Calculated properties

When monoclinic GeIrF8 (#7) is calculated with r2SCAN+rVV10, the volume per atom is 12 Å^3/atom.
We ran r²SCAN on TiPt2 (P21/m) and found that its volume per atom is 15 Å^3/atom.
When monoclinic MnGeO2(BO3) (#14) is calculated with r2SCAN+U, the volume per atom is 10 Å^3/atom.
When rhombohedral InSnTe (#166) is calculated with optB86b-vdW, the ΔEf is -0.2 eV per atom.
When the (210) antiperovskite Fe3ZnN surface is calculated with r²SCAN, the surface formation energy is 1.6 J/m2.
We ran r2SCAN+DMFT at 600 K with a fixed double counting, paramagnetic on Fe5SiB2 (I4/mcm) (double counting: fixed, bands: r2scan, kelvin: 600) and found that its energy gap from paramagnetic DMFT is 0.0 eV, its largest persistent on-site moment along one axis in the paramagnetic DMFT solution is 0.76 μB and its largest instantaneous local magnetic moment along one axis from DMFT is 1.86 μB. As measured, Fe5SiB2 (I4/mcm) has a band gap of 0 eV (metallic, no gap).
When tetragonal HfTiWAu (#129) is calculated with r²SCAN, the shear modulus G is 59.6 GPa and the elastic modulus is 161 GPa.
When tetragonal ZrFe2Si2 (#139) is calculated with PBEsol, the net spin moment is 0.0 μ_B/atom.
When BaNiAlSi2 (P42/mmc) is calculated with r²SCAN, the crystallographic density Dx is 4.82 g/cm3, the formation energy with respect to competing phases is 190 meV atom⁻¹, the atomisation energy per atom is 4.28 eV per atom and the DOS at EF is 0.38 per eV per atom.
When monoclinic CoPd5Pb2Bi2Se4 (#5) (u: 7.3, j: 0.94, double counting: fixed, bands: pbesol, kelvin: 600) is calculated with PBEsol+DMFT at 600 K with U = 7.3 eV, J = 0.94 eV and a fixed double counting, the magnetic-ion share of the DMFT DOS at the gap edge where that share is smaller (0 if gapless or if a wide band sets the gap) is 0.00 %.
When trigonal LuNiGa2S5 (#156) (double counting: fixed, bands: pbesol, kelvin: 600) is calculated with PBEsol+DMFT at 600 K with a fixed double counting, the magnetic-ion share of the DMFT DOS at the gap edge where that share is smaller (0 if gapless or if a wide band sets the gap) is 0.00 %.
When rhombohedral Si2CO2 (#160) is calculated with r2SCAN+rVV10, the volume per atom is 10 Å^3/atom.